Compound & Symmetry & System & Functional & Calculated band gap E$_g$ [eV] & observed \\
\hline
Mg4Cd2TeSe5 & P1 & +1% uniaxial strain along [001] & HSE & 2.6 & - \\
Ca-Al-In compound Ca$_2$Al$_2$In & Immm, orthorhombic & in the Ca$_2$Zn$_2$In lattice & HSEsol & 0.0 & - \\
H2InI2Br3 & P1 & - & RS-DDH & 4.5 & - \\
AlNiPtCo$_2$Si & I2$_1$2$_1$2$_1$, orthorhombic & - & SG4 & 0.0 & - \\
GaAlS$_3$ (gallium aluminum sulfide) & Cc, monoclinic & uniaxial strain ∥ [001]: +1.5% & EV93 & 2.7 & - \\
Yb-Ni-Cd compound YbNi$_4$Cd & F$\bar{4}$3m, cubic & (111) biaxial strain, ε$_∥$ = -3%, ε$_⊥$ = 0 & HISS & 0.0 & - \\
Ga5P2As3 & R3m & on the lattice of In5P2As3 & PBE0+SOC & 0.3 & unstrained GaAs0.6P0.4 (alloy, F-43m): band gap 1.91 eV (300 K) \\
PbP$_2$Te$_4$ & R$\bar{3}$m, rhombohedral & in the PbAs$_2$Te$_4$ lattice & rVV10 & 0.0 & - \\
Ca-Cu-Sn compound Ca$_3$CuSn$_2$ & P4/mmm, tetragonal & - & r2SCAN+SOC & 0.0 & - \\
Ge$_3$Te$_4$ & R$\bar{3}$m, rhombohedral & in the Sn$_3$Te$_4$ lattice & HSE03 & 0.0 & - \\
Rh$_2$Ir$_2$RuCuW$_2$ & C222, orthorhombic & - & OFR2 & 0.0 & - \\
AgGePSe & R3m & - & HSE12s & 0.0 & - \\